DFT results

SOGGA gives Nb4Ni (Fmmm) a mean atomic volume of 15.9 Å³ per atom.
In experiments on MgAl2O4 (Fd-3m), the volume is 9.87 Å³/atom (diffraction). r2SCAN gives MgAl2O4 (Cmce) a mean atomic volume of 10.2 Å³ per atom.
Measurements on MoB (I41/amd) find a volume of 10.23 Å³/atom (diffraction). HSE06 gives MoB (No. 141) a mean atomic volume of 10.1 Å³ per atom.
vdW-DF3-opt1 gives Al5Ni2Hf (No. 139) (-1.5% biaxial strain in the (001) plane) a mean atomic volume of 14.1 Å³ per atom.
PBEsol gives Mn3CrP4 (No. 6) a mean atomic volume of 11.4 Å³ per atom.
SCAN+rVV10 gives PdIn2 (I4/mcm) a mean atomic volume of 19.9 Å³ per atom.
TM predicts that Cu5Mo (No. 189) has a mean atomic volume of 12.1 Å³ per atom.
PET-MAD-S 1.6 (machine-learned potential) predicts that Al3Y3AgCuHg (P-6) has a mean atomic volume of 21.1 Å³ per atom.